[HSE06 hybrid DFT] calcium ferrite-type CaAl2O4: calculated smallest direct gap = 6.75 eV
[HSE06 hybrid DFT] BaN2Zr in No. 129: calculated smallest direct gap = 2.01 eV; vs lab value: smallest direct gap = 1.99 eV (298 K, diffuse reflectance)
[r2SCANh] orthorhombic perovskite strontium zirconate in No. 62: calculated smallest direct gap = 5.18 eV, mass per unit volume = 5.46 g/cc, energy relative to competing phases = -39 meV per atom; vs lab value: density = 5.52 g/cm³ (theoretical (X-ray) density, alternative report)
[HSE06 hybrid DFT] orthorhombic germanium monosulfide in No. 62: calculated smallest direct gap = 1.70 eV; vs lab value: smallest direct gap = 1.59 eV (single crystal, 295 K, photoreflectance)
[HSE06 hybrid DFT] layered perovskite K2O7SrTa2: calculated smallest direct gap = 4.13 eV, mass per unit volume = 6.15 g/cc, energy relative to competing phases = -43 meV per atom
[HSE06 hybrid DFT] ordered ZnSn0.5Ge0.5N2 in No. 31: calculated smallest direct gap = 1.94 eV, calculated E_g^SOC = 1.94 eV
[HSE06 hybrid DFT] SbSi in No. 12: calculated smallest direct gap = 1.27 eV
[HSE06 hybrid DFT] Hg2Se3Zn in No. 9: calculated smallest direct gap = 0.58 eV